According to RPBE, rock-salt CsF (remark: of the electrons alone, at long wavelengths) has a refr. index of 1.47 and a birefringence of 0.000. When CsF (Fm-3m) is measured, the refractive index is 1.48 (at 390 nm).
According to B3LYP, zinc-blende GaP [F-43m] (remark: without LO-TO splitting) has a maximum zone-center phonon frequency (no LO-TO splitting) of 349 1/cm. Experiment gives it a highest zone-centre phonon of 367.3 cm⁻¹ (zinc blende, 300 K, Raman scattering).
At the DFT (PBE) level, CeRh3 [Pm-3m] shows an E_f of -0.6 eV atom⁻¹.
According to optB88-vdW, Reuss's bound, as under hydrostatic pressure, orthorhombic CuCa2O3 [Immm, #71] has a bulk modulus B of 114 GPa.